First-principles data

Pd2Nb [Immm], 12 GPa / DFT-PBEsol / volume 15 Å³ per atom
Al2CuAgS4 [I-42m] / SOGGA / volume 19 Å³ per atom
TaHfS2Se2 [C2/m] / rev-vdW-DF2 / volume 22 Å³ per atom
CoIrRu4Si2 [P-4m2] / DFT-r2SCAN (remark: doubtful) / volume 13 Å³ per atom
Rb2Cu2TiS4 [P42/mcm], +1% biaxial strain in the (001) plane / DFT-PBEsol / volume 23 Å³ per atom [experiment: unstrained Rb2Cu2TiS4 (P42/mcm): volume 22.95 Å³/atom (153 K, diffraction)]
NiN4H6O4 [C2/m], at 4 GPa / r2SCAN+rVV10 / volume 8 Å³ per atom
Pd2B [I4/mcm] / PET-MAD-S 1.6 (machine-learned potential) / volume 12 Å³ per atom [experiment: Pd2B (Pnnm): volume 12.47 Å³/atom (diffraction)]
MgNi7 [Fm-3m] / DFT-PBEsol / volume 11 Å³ per atom
InNb3N [Cmcm] / DFT-r2SCAN / volume 16 Å³ per atom
HfRb2ClBr5 [I4mm] / DFT-HSE06 / volume 35 Å³ per atom
AlB2 [P6/mmm], +1% uniaxial strain along [11-20] / DFT-PBEsol / volume 9 Å³ per atom
GeSb2Te4 [R3m], +1.2% [11-20] uniaxial strain / rev-vdW-DF2 / volume 32 Å³ per atom
NiTiSi3 [Cmmm] / DFT-r2SCAN / volume 14 Å³ per atom
RbAuO2 [Cmcm] / MACE-MPA-0 (machine-learned potential) / volume 23 Å³ per atom [experiment: volume 20.89 Å³/atom (diffraction)]
Ti6AlGa2N3 [C2/m], C2/m order with 33% unlike pairs / DFT-r2SCAN / volume 13 Å³ per atom
ordered Zn0.4Cd0.6Se0.1S0.1Te0.8 [P1], -1% biaxial strain parallel to (001) / MACE-MPA-0 (machine-learned potential) / volume 32 Å³ per atom
RuSr3S6 [R-3c] / DFT-PBEsol / volume 21 Å³ per atom
Ta2ScYO8 [I-4] / DFT-r2SCAN / volume 12 Å³ per atom
SnSr2O4 [P4_2/ncm] / DFT-r2SCAN / volume 15 Å³ per atom
hexagonal WC [P-6m2], +1.5% uniaxial strain along [11-20] / SOGGA / volume 10 Å³ per atom [experiment: unstrained WC (P-6m2): volume 10.38 Å³/atom (300 K, diffraction)]
NiMn5Fe6 [Immm] / DFT-PBEsol (remark: doubtful) / volume 10 Å³ per atom
Sn3NiEu [I4mm], -1.6% biaxial strain parallel to (001) / DFT-PBEsol / volume 23 Å³ per atom
Zr3Co2Cu3 [P-62m] / MACE-MPA-0 (machine-learned potential) / volume 16 Å³ per atom
PtNi [Amm2] / DFT-r2SCAN / volume 13 Å³ per atom
ordered Cd0.2Zn0.8Se0.2Te0.8 [Imm2] / DFT-PBEsol / volume 28 Å³ per atom
Cu6Ge [R-3m] / GFN1-xTB (tight binding) / volume 15 Å³ per atom
NO2 [P-1] / DFT (LDA) / volume 10 Å³ per atom [experiment: NO2 (P21/c): volume 13.54 Å³/atom (228 K, diffraction)]
Ni2RhAl4 [R-3m] / DFT-HSE06 / volume 13 Å³ per atom
Fe7Nb6 [R-3m], 2 GPa / PET-OMat-S (machine-learned potential) / volume 14 Å³ per atom
InAgAuCo [F-43m] / DFT-r2SCAN (remark: not the ground state) / volume 17 Å³ per atom
ordered Ti3Te0.5S0.5 [Pm] / DFT-r2SCAN / volume 17 Å³ per atom
La5As4Bi [I4/mmm], -1% uniaxial strain along [110] / DFT-r2SCAN / volume 31 Å³ per atom